Computed values

Calculations on Ba3SnCl2 in Immm, #71 with DFT-PBEsol yield a theoretical bandgap energy of 0.00 eV.

With DFT-PBEsol, we obtain for RbCdInCl6(11-20) in P312, #149 (13.3 Å thick film) a theoretical bandgap energy of 3.23 eV.

With HSE06+D3(BJ), we obtain for an isolated sheet of AsSeCl in P3m1, #156 (N = 2 layers) a theoretical bandgap energy of 0.99 eV.

With hybrid DFT (HSE06), we obtain for ZrNi5Al4(110) in P4/mmm, #123 (6.1 Å thick film) a theoretical bandgap energy of 0.00 eV.

Calculations on the (100) surface of SrRuIrSi2 in I-4m2 (10.4 Å film) with DFT (LDA) yield a theoretical bandgap energy of 0.00 eV.

With HLE17, we obtain for Rb2HgO2 in I4/mmm a theoretical bandgap energy of 2.91 eV.

With r2SCAN+D3(BJ), we obtain for SnTiS2Se2 in P-1, #2 a theoretical bandgap energy of 0.00 eV.

With hybrid DFT (HSE06), we obtain for the (110) surface of RbKAuAs in Ama2 (9.7 Å film) a theoretical bandgap energy of 0.76 eV.

With hybrid DFT (HSE06), we obtain for AgAlS2(100) in Pna21, #33 (16.4 Å thick film) a theoretical bandgap energy of 2.87 eV. When AgAlS2 (I-42d) is measured, the band gap is 3.19 eV (the energy of the direct band-edge exciton, at 300 K, by thermoreflectance spectroscopy, on a single crystal).

With hybrid DFT (HSE06), we obtain for BaIrPtO6(11-20) in P312, #149 (7.9 Å thick film) a theoretical bandgap energy of 1.45 eV.

With HISS, we obtain for orthorhombic LaS2 a theoretical bandgap energy of 1.62 eV.

With DFT-PBEsol, we obtain for ScPb2BiO6 in P21/c a theoretical bandgap energy of 1.12 eV.

Calculations on GaAl4N5(110) in I4/m, #87 (13.7 Å thick film) with hybrid DFT (HSE06) yield a theoretical bandgap energy of 3.64 eV.

With DFT (LDA), we obtain for the (110) surface of VRhSb in F-43m (10.6 Å film) a theoretical bandgap energy of 0.00 eV.

With PBEsol+DMFT, we obtain for the (001) surface of K2VBr6 in C2/m (11.8 Å film) a theoretical bandgap energy of 0.00 eV.

With hybrid DFT (HSE06), we obtain for Ba2Bi2NiTe2O12 in R-3, #148 a theoretical bandgap energy of 4.41 eV.

With DFT-PBEsol, we obtain for PtAgCu5Al(11-20) in R3m, #160 (4.2 Å thick film) a theoretical bandgap energy of 0.00 eV.

Calculations on InBN2(110) in I-42d, #122 (4.8 Å thick film) with hybrid DFT (HSE06) yield a theoretical bandgap energy of 1.49 eV.

With PBE0, we obtain for Al2InGaTeSe3 in Pm, #6 a theoretical bandgap energy of 2.12 eV.

With DFT (LDA), we obtain for Ti3Ir2Ge3(10-10) in P-62m, #189 (12.2 Å thick film) a theoretical bandgap energy of 0.00 eV.

With hybrid DFT (HSE06), we obtain for orthorhombic Bi2Se3 a theoretical bandgap energy of 1.53 eV. When Bi2Se3 (phase not stated) is measured, the band gap is 0.3 eV (bulk, approximate).

With HSE12s, we obtain for Cd3Zn2S2Te3(11-20) in R3m, #160 (8.5 Å thick film) a theoretical bandgap energy of 2.38 eV.

With DFT (LDA), we obtain for the (100) surface of MgHg2Te3 in Cmc21 (13.7 Å film) a theoretical bandgap energy of 1.08 eV.

Calculations on La2Ru2Cd in Immm, #71 with BEEF-vdW yield a theoretical bandgap energy of 0.00 eV.